Simulation summary

Compound & Symmetry & System & Theory & Remark & Result & measured \\
\hline
rock-salt TaC & Fm-3m & W-on-Ta substitution, 1 in 16 & WC & - & density of states within about 0.4 eV of the Fermi level 0.318 states/eV per atom & - \\
LiBi2 & Cmcm & (010) surface, 7.6 Å film & DFT-PBEsol & - & work function 4.1 eV & - \\
PbCdSe2 & R-3m & - & GLLB-SC & - & mean electron mass 0.21 electron masses & - \\
Al3 As1 P1 Sb1 & P3m1 & Se-on-P substitution, 1 in 4 & PBE0 & - & calculated widest gap near the Fermi level 0.802 eV; calculated gap between filled and empty levels 0.000 eV & - \\
Pt3Zn3Ge2 & Pm & Mg substituting for Zn (next to 5 Pt and 1 Zn), 16.7% Mg & optB88-vdW & - & density of states within about 0.4 eV of the Fermi level 0.318 states/eV per atom & - \\
chalcopyrite ZnSnP₂ & - & - & DFT-PBEsol & - & volume 22 Å³ per atom & - \\
spinel Cd₂SnO₄ & - & neutral Cd vacancy defect, 28-atom cell & DFT-r2SCAN & - & mean outward shift of the defect site's first shell of neighbours 0.141 Å; largest shift of a host atom 0.187 Å & - \\
Cr1 Mo1 S2 Se2 & P3m1 & neutral Se vacancy defect (next to 3 Cr), 24-atom cell & rev-vdW-DF2 & doubtful & mean outward shift of the defect site's first shell of neighbours 0.172 Å; largest shift of a host atom 0.288 Å & - \\
Ge2N2O & Cmc21 & (110) surface, 14.8 Å film & vdW-DF-cx & - & ionization potential 6.6 eV & - \\
rock-salt PbS & - & neutral O in an interstitial position, 32-atom cell, S-rich & DFT-PBE & - & defect formation energy -0.2 eV & - \\
Al1 Ni1 & R-3m & - & DFT-PBE & - & volume 12 Å³ per atom & Al1 Ni1 (Pm-3m): volume = 11.96 Å³/atom (diffraction) \\
ordered Hf₀.₆Zr₀.₄N & C2/m & neutral N vacancy defect (site 1 of 3), 30-atom cell & rev-vdW-DF2 & - & density of states within about 0.4 eV of the Fermi level 0.306 states/eV per atom & - \\